Calculations on the titanium nickel sulfide Ti₃NiS₆ (R-3) with AM05 yield a V/N of 16.2 Å³/atom. Experiment gives Ti3NiS6 (R-3) a volume of 16.95 Å³/atom (diffraction). With GGA-PBEsol, we obtain for Ru₃Pt₂NiAl₂ intermetallic (P4/mmm) a V/N of 13.3 Å³/atom. With HSE, we obtain for Ta₅VCr₂ intermetallic (I4/mmm) ((110) in-plane biaxial strain of +3%) a V/N of 16.4 Å³/atom. With GGA-PBEsol, we obtain for SnGe2C4Si (Ama2) a V/N of 12.5 Å³/atom. Calculations on Li₂HAsS₄ (P1) with r²SCAN yield a V/N of 19.7 Å³/atom. Calculations on SrCaIrPtSn4 (Amm2) (+1% biaxial strain in the (001) plane) with HSE yield a V/N of 23.7 Å³/atom. Calculations on C3H7PO2 (P-1) with HSE06+D3 yield a V/N of 10.7 Å³/atom. With rVV10, we obtain for InSbS2 (R3m) (-0.75% biaxial strain in the (0001) plane) a V/N of 26.4 Å³/atom. Calculations on TaNb intermetallic (Pmm2) with GGA-PBEsol yield a V/N of 17.6 Å³/atom. Calculations on Ag₇Au intermetallic (C2/m) with r2SCAN+rVV10 yield a V/N of 17.0 Å³/atom. With r²SCAN, we obtain for the palladium selenide PdSe (P6₃/mmc) a V/N of 18.4 Å³/atom. In experiments on PdSe (P42/mbc), the volume is 19.50 Å³/atom (153 K, diffraction). Calculations on beta-Li₃TaO₄ (C2/c) (uniaxial [100] strain of -1%) with GGA-PBEsol yield a V/N of 9.2 Å³/atom. As measured, unstrained Li3TaO4 (C2/c) has a volume of 9.43 Å³/atom (293 K, diffraction). With optB86b-vdW, we obtain for BeSe2 (Pnnm) (at 6 GPa) a V/N of 16.5 Å³/atom. Calculations on Cs₂NaNF₆ (Fm-3m) (at p = 9 GPa) with r2SCAN+D4+SOC yield a V/N of 13.6 Å³/atom. With r²SCAN, we obtain for B₂AsBi (R3m) (uniaxial [11-20] strain of +1%) a V/N of 17.2 Å³/atom. Calculations on Ru5Al3 (Cmmm) with GGA-PBEsol (remark: not the ground state) yield a V/N of 13.4 Å³/atom. Calculations on the ytterbium mercury phosphide YbHg₂P₂ (P-3m1) with HSE yield a V/N of 22.7 Å³/atom. With CHGNet 0.3.0 (machine-learned potential), we obtain for the barium rhodium silicide BaRhSi (P2₁3) ((110) in-plane biaxial strain of -3%) a V/N of 24.4 Å³/atom. Calculations on the lithium zirconium tin oxide Li₈ZrSnO₈ (Amm2) with r²SCAN yield a V/N of 10.5 Å³/atom. With r2SCAN+SOC, we obtain for Al₃B₃Sb₄As₂ (P3m1) ((0001) in-plane biaxial strain of -1.6%) a V/N of 21.3 Å³/atom. With MACE-MPA-0 (machine-learned potential), we obtain for Ba2Pd2TeSeO12 (C2) a V/N of 15.4 Å³/atom. Calculations on Si₂C₃ (Imma) ((010) in-plane biaxial strain of +2.4%) with GFN1-xTB (tight binding) yield a V/N of 11.6 Å³/atom. With HSE, we obtain for Ag (Pm-3n) a V/N of 18.3 Å³/atom. In experiments on Ag (Fm-3m), the volume is 17.05 Å³/atom (293 K, diffraction). Calculations on the hafnium platinum sulfide Hf₂PtS₆ (C2/m) (at p = 6 GPa) with r2SCAN+D3(BJ) yield a V/N of 19.1 Å³/atom. Calculations on Ce₂O₂Cl₅ (Cmmm) with GGA-PBEsol yield a V/N of 26.1 Å³/atom. With SevenNet-0 (machine-learned potential), we obtain for ReFe₂Al intermetallic (F-43m) a V/N of 12.9 Å³/atom. With optPBE-vdW, we obtain for Fe₃Pt₂Pd₅ intermetallic (P4/mmm) a V/N of 14.7 Å³/atom. Calculations on A15 Ta₃Au with GGA-PBEsol yield a V/N of 17.3 Å³/atom. Experiment gives Ta3Au (Pm-3n) a volume of 17.78 Å³/atom (diffraction). Calculations on the iron tin silicide Fe₆SnSi (P4/mmm) (uniaxial [110] strain of +3.6%) with GGA-PBEsol yield a V/N of 11.9 Å³/atom. With GGA-PBEsol, we obtain for the ruthenium nickel silicide RuNi₅Si₆ (Pmm2) a V/N of 11.6 Å³/atom. Calculations on Pd₄Cu₃Pb intermetallic (I4/mmm) with GGA-PBEsol yield a V/N of 14.4 Å³/atom. With rev-vdW-DF2, we obtain for Ti₅SSe₅Te₄ (P3m1) a V/N of 23.2 Å³/atom.